Q: What does PBEsol give for Cd2SnCuO4 in Pmm2 (remark: doubtful)?
A: The electronic density of states near the Fermi level (within about 0.2 eV) is 0.260 states/eV per atom and the spin polarization P close to the Fermi level is -57.69 %.

Task: estimate the r2SCAN result for V2MnCoBi2 in R3m.
Answer: elastic tensor component C33 199.0 GPa and elastic tensor component C44 57.96 GPa

Q: What does EAM (force field) give for Mo12Pt2AgAl in #10?
A: The bulk elastic modulus is 234 GPa.

Task: estimate the MACE-MPA-0 (machine-learned potential) result for GaMn in #221 (remark: not the ground state).
Answer: volume 13.8 Å³ per atom

Task: estimate the r2SCAN result for siderite (ferrous carbonate) in #167 (remark: doubtful: the run may have ended in a false, metastable or unconverged electronic or spin state).
Answer: electronic density of states near the Fermi level (within about 0.2 eV) 0.822 states/eV per atom and spin polarization P close to the Fermi level -100 %

Task: estimate the PBEsol result for L12 ScGa3 in #221.
Answer: volume 16.6 Å³ per atom
Measurements on it find a volume of 17.17 Å³/atom (diffraction).

Q: What does PBEsol give for ordered In0.5Al1.5O3 in #8 ((100)-plane biaxial strain: -2.25%)?
A: The electron effective mass is 0.34 m₀.

Task: estimate the PBEsol result for HfVMo2 in #10.
Answer: electronic density of states near the Fermi level (within about 0.2 eV) 1.114 states/eV per atom and Fermi velocity averaged over the Fermi surface 3.916 10⁵ m/s

Q: What does PBEsol give for GaAlAs2 in Cm (+1% biaxial strain in the (001) plane)?
A: The hole conductivity effective mass (directional harmonic mean) is 0.168 m₀, the strain energy is 1.791 meV per atom and the half-trace of the in-plane stress tensor (compression negative) is 1.254 GPa.

Task: estimate the EAM (force field) result for Co4Ag in C2.
Answer: volume 12.5 Å³ per atom

Task: estimate the PBE result for Sr2RuSnO6 in #12 ((100)-plane biaxial strain: -1%).
Answer: electronic density of states near the Fermi level (within about 0.2 eV) 0.487 states/eV per atom, spin polarization P close to the Fermi level -99.83 %, highest spin magnetic moment among all atomic sites 1.395 Bohr magnetons, strain energy 2.597 meV per atom and half-trace of the in-plane stress tensor (compression negative) -3.048 GPa

Q: What does PBEsol give for BaSrHfZrO6 in #216 (remark: doubtful: it includes the strain energy of another functional's geometry)?
A: The E_form is -3.43 eV per atom.

Q: What does PBEsol give for ordered In0.5Al0.5N in #156 (-0.5% strain applied along the [0001] axis) (remark: doubtful)?
A: The ε_∞ (isotropic average) is 6.329.

Q: What does PBE give for YGaAl2N4 in #10?
A: The theoretical band-gap energy is 0.77 eV.

Q: What does PBE+D3 give for ordered ZnS0.5Se0.5 in #46 (remark: doubtful: it includes the strain energy of another functional's geometry)?
A: The E_form is -0.78 eV per atom.

Task: estimate the LDA result for RuPtNi2Ge4 in #6.
Answer: E_form -0.40 eV per atom

Q: What does HSE06 give for Ba2PbSnO6 in Fm-3m (at 6 GPa)?
A: The theoretical band-gap energy is 1.27 eV.

Q: What does PBEsol give for Na2HgGeO4 in Pmm2?
A: The crystal density is 6.665 g cm⁻³, the average distance from each atom to its closest neighbor is 2.095 Å, the cell parameter a is 2.966 Å, the cell parameter along the b axis is 4.297 Å, the c-axis lattice parameter is 7.491 Å and the average distance from the Hg site to its 6 nearest neighbors is 2.397 Å.

Q: What does PBE give for chalcopyrite cadmium silicon arsenide?
A: The volume is 24.7 Å³ per atom.

Task: estimate the r2SCAN+rVV10 result for As in Cmce (at 0.5 GPa) (remark: doubtful: it relaxed to a cell whose proportions differ from the given one's by over 8%).
Answer: lowest optical phonon frequency at Γ (imaginary shown as negative) 51.15 1/cm

Q: What does PBEsol give for SnC in P63mc?
A: The theoretical band-gap energy is 0.87 eV.

Task: estimate the r2SCAN+SOC result for an isolated sheet of NbWS4.
Answer: work function Φ 6.07 eV

Q: What does PBEsol give for YRh2Si2 in #139 (at a pressure of 4 GPa) (remark: without LO-TO splitting)?
A: The top zone-centre optical mode is 484 1/cm.

Task: estimate the PET-OMat-S (machine-learned potential) result for BaBiO2Cl in #63.
Answer: volume 23.2 Å³ per atom